r²SCAN run on thortveitite-type Ca2As2O7 in #12 finished: electron effective mass = 0.53 m_0
HSE06 run on Sc2AlN3 in Immm finished: computed smallest valence-to-conduction band gap at the same k-point = 2.878 eV
SevenNet-l3i5+D3(BJ) (machine-learned potential) run on hexagonal BaCl2, uniaxial strain ∥ [11-20]: -1.5%, transverse dimensions constant (remark: without LO-TO splitting) finished: maximum zone-center phonon frequency (no LO-TO splitting) = 225 cm^-1
rSCAN run on wurtzite SiGe in P63mc, +3% biaxial strain in the (0001) plane (remark: without LO-TO splitting) finished: maximum zone-center phonon frequency (no LO-TO splitting) = 405 cm^-1; vs lab value: Si0.5Ge0.5 (diamond-type random alloy, Fd-3m): highest zone-centre phonon = 490 cm⁻¹ (film, 300 K, Raman scattering)
LDA run on NbOI2 in C2, -3% uniaxial strain along [001] (remark: doubtful) finished: total energy per atom referenced to zero strain = 7.335 meV/atom, applied uniaxial stress (σ > 0 for tension) = -3.073 GPa
PET-OMat-S (machine-learned potential) run on In5ScN6 in P31m, on the lattice of In5AlN6 finished: isotropic shear modulus μ (Hill approximation) = 51.31 GPa, VRH Young's modulus = 138.4 GPa, c11 = 224.8 GPa, c12 = 123.4 GPa, c13 = 112.9 GPa, c33 = 224.3 GPa
PBEsol run on rock salt GeSe in #225 finished: atomic volume = 21.4 Å^3/atom; vs lab value: GeSe (Pnma): volume = 22.91 Å³/atom (diffraction)
MS2 run on VSn2S6, isolated sheet, in-plane ε_xx = ε_yy = +2% (remark: doubtful) finished: density of electronic states g(E) within roughly 0.2 eV on either side of the Fermi level = 0.332 states/eV per atom
PBEsol run on MgZn7O8 in #156, under biaxial strain of -3% in the (0001) plane finished: electron effective mass = 0.16 m_0
PET-OMat-S (machine-learned potential) run on KCrO2 in C2/m, +2% biaxial strain in the (100) plane finished: atomic volume = 13.0 Å^3/atom; vs lab value: unstrained KCrO2 (R-3m): volume = 11.97 Å³/atom (diffraction)
PBE run on K3Ta2NbO9 in #123, +4.5% shear, axes [100] and [001] (remark: doubtful) finished: hole effective mass (harmonic mean over directions) = 1.540 m_0
HSEsol run on cinnabar-type HgSe in #154, under biaxial strain of +2.25% in the (0001) plane, other dimensions fixed finished: computed smallest valence-to-conduction band gap at the same k-point = 1.410 eV; vs lab value: unstrained HgSe (F-43m): band gap = 0.0 eV (zero-gap material)
GLLB-SC run on SnSi4Ge5 in #82, +0.5% axial strain in the [001] direction finished: hole effective mass (harmonic mean over directions) = 0.142 m_0
AM05 run on Zn4Te3S in #8 finished: computed smallest valence-to-conduction band gap at the same k-point = 0.682 eV
PBE+D3(BJ) run on Mo2S3Te in #156, P3m1 ordering, 20% unlike pairs finished: atomic volume = 18.8 Å^3/atom
PET-MAD-S 1.6 (machine-learned potential) run on NaRb3H4 in Pmmm, Pmmm order finished: atomic volume = 23.6 Å^3/atom
PBE run on Zn2SSe in #160, uniaxial strain ∥ [0001]: +1.6%, transverse dimensions constant finished: total energy per atom referenced to zero strain = 1.796 meV/atom, applied uniaxial stress (σ > 0 for tension) = 1.573 GPa
rev-vdW-DF2 run on Rb2Ca2Cl5Br in Cmmm, on the lattice of Cs2Ca2Cl5Br (remark: doubtful) finished: hole effective mass (harmonic mean over directions) = 1.684 m_0
PET-OMAD-S (machine-learned potential) run on SnSi3 in #160, under biaxial strain of +0.75% in the (0001) plane finished: atomic volume = 23.5 Å^3/atom
MACE-MPA-0 (machine-learned potential) run on Au4CuAl5 in P-6m2 (remark: doubtful: it relaxed to a cell whose proportions differ from the given one's by over 8%; without LO-TO splitting) finished: maximum zone-center phonon frequency (no LO-TO splitting) = 306 cm^-1
vdW-DF2 run on CdZnSe2 in P3m1 finished: isotropic shear modulus μ (Hill approximation) = 15.45 GPa, VRH Young's modulus = 41.22 GPa, c11 = 61.81 GPa, c12 = 32.85 GPa, c13 = 26.28 GPa
PBE run on TiSi2O6 in #5 finished: atomic volume = 15.3 Å^3/atom
PET-MAD-S 1.6 (machine-learned potential) run on ScInN2 in P4/mmm, -1.5% uniaxial strain along [100] finished: atomic volume = 11.9 Å^3/atom
PBE run on CoZn in #187, under biaxial strain of +0.75% in the (0001) plane finished: magnetic moment per atom = 0.67 μB per atom